DFT results

With DFT (r2SCAN), we obtain for beta-Si3N4 (P63/m) (-0.75% uniaxial strain along [11-20]) a lowest zone-centre optic mode frequency (negative when imaginary) of 182.3 cm-1, a mean electronic dielectric constant ε∞ of 4.001 and a long-wavelength refractive index n∞ averaged over polarisation directions of 2.000. In experiments on Si3N4 (β, P63/m), the refractive index is 2.05 (at 589 nm, least principal value, depends strongly on additives or impurities). In experiments on unstrained Si3N4 (P63/m), the electronic permittivity is 4.